Simulation summary

Compound & Symmetry & Case & Method & Remark & Result & measured \\
\hline
CdHg5Te6 & P1 & Au substituting for Hg (site 3 of 5), 1 in 10 & WC & doubtful: it includes the strain energy of another functional's geometry & ΔE_sub 1.2 eV & - \\
TiNb3C2P2 & P3m1 & (11-20) surface, 8.1 Å film & LDA & - & vacuum work function 4.2 eV & - \\
FeGeO₃ clinopyroxene & - & (0 0 1) surface, 5.0 Å thick layer & r²SCAN & - & max. atomic spin moment ms 3.435 Bohr magnetons & - \\
BiSbAsP & P1 & - & MACE-MPA-0 (machine-learned potential) & - & ΔHf 0.0 eV per atom & - \\
Zr2ZnSi & Amm2 & (010) surface, 5.7 Å film & r²SCAN & - & γ_surf 2.2 J/m^2 & - \\
Rb₂TeCl₆ & I4/m & - & r²SCAN & - & cell volume per atom 30 Å³ per atom & Rb2TeCl6 (Fm-3m): volume = 29.77 Å³/atom (diffraction) \\
BaCaPd10 & Pmmm & neutral Ba interstitial, 24-atom cell & revTPSS & - & mean density of states in a window of roughly ±0.4 eV centred on EF 0.778 states/eV per atom & - \\
Pb₂CdTe₃ & Immm & (0 0 1) surface, 6.6 Å thick layer & SCAN+rVV10 & - & vacuum work function 4.4 eV & - \\
AuAgPd2In2 & Cm & - & BEEF-vdW & - & cell volume per atom 19 Å³ per atom & - \\
Sc₅Co₂Au & Fmmm & substitutional copper impurity at the gold site (Cu_Au), 1 out of 4 & r²SCAN & - & length of lattice vector a 9.669 Å; b-axis length 9.689 Å; c lattice constant 12.82 Å; average bond length at the dopant site (10 nearest neighbors) 2.950 Å; ΔV_atom/V_atom -0.794 % & - \\
Ba3Au2Zn2As4 & P-3m1 & neutral Ba vacancy (next to 6 As and 6 Au), 33-atom cell, from the pure elements & r²SCAN & doubtful & formation energy 4.1 eV & - \\
Zr₅Ga₂Sb & Fmmm & neutral antisite gallium on the antimony sublattice (Ga_Sb), periodic cell with 32 atoms & r²SCAN & - & average outward breathing displacement of the defect's nearest neighbours -0.057 Å; maximum host-atom displacement Δr_max 0.072 Å & - \\
Pd2Au3Sn2 & C2/m & (100) surface, 13.8 Å film & LDA & - & mean density of states in a window of roughly ±0.2 eV centred on EF 0.276 states/eV per atom & - \\
Cs2Ga2As2O & C2/m & - & r²SCAN & doubtful & mh* (harmonic average over directions) 1.605 m_e & - \\
Co₇Ni₂ & P3̄1m & (101̄1) surface, 9.4 Å thick layer & r²SCAN & - & computed E_gap 0.0 eV & - \\
Sr2CoNbO6 & Fm-3m & Cl substituting for O, 1 in 24 & HSE06 & doubtful & computed largest spacing between adjacent energy levels near the Fermi level 0.419 eV & - \\
ordered Hf₀.₅Zr₀.₅O₂ & I4₁/amd & (1 1 0) surface, 5.3 Å thick layer & N12 & doubtful: it includes the strain energy of another functional's geometry & γ_surf 1.7 J/m^2 & - \\
HgBr2 & P-3m1 & sheet, 1 layer & rev-vdW-DF2 & - & valence band maximum below the vacuum level 7.1 eV & - \\
Cs₂K₂ZnSb₂ & R3̄m & substitutional tellurium impurity at the antimony site (Te_Sb), 1 out of 8 & r²SCAN & - & computed largest spacing between adjacent energy levels near the Fermi level 1.104 eV; computed E_LUMO − E_HOMO 0.000 eV & - \\
Au₄Cu₅Zn & C2/m & (0 1 0) surface, 7.7 Å thick layer & r²SCAN & - & average nearest-neighbor distance ⟨dNN⟩ 2.610 Å; vertical distance between the film's topmost and bottommost nuclei 5.957 Å; minimum atomic pair distance r_min 2.576 Å & - \\
Hf2Ta3VC6 & C2/m & (100) surface, 9.4 Å film & PBEsol & - & vacuum work function 3.7 eV & - \\
Pt2CuIn4 & R-3m & (11-20) surface, 10.7 Å film & r²SCAN+SOC & doubtful: it includes the strain energy of another functional's geometry & γ_surf 1.0 J/m^2 & - \\
Ru2CoNi2Al3 & R3m & (11-20) surface, 8.2 Å film & PBEsol & - & mean density of states in a window of roughly ±0.2 eV centred on EF 0.875 states/eV per atom; spin polarization ratio near the Fermi energy -32.55 %; max. atomic spin moment ms 1.796 Bohr magnetons & - \\
La₂OSeF₂ & R3̄m & substitutional bismuth impurity at the selenium site (Bi_Se), 16.7% Bi-doped & PBEsol & doubtful: the moment doesn't fit the electron count, so bands are partly filled on this k-mesh & total magnetic moment per cell 0.750 Bohr magnetons; max. atomic spin moment ms 0.324 Bohr magnetons & - \\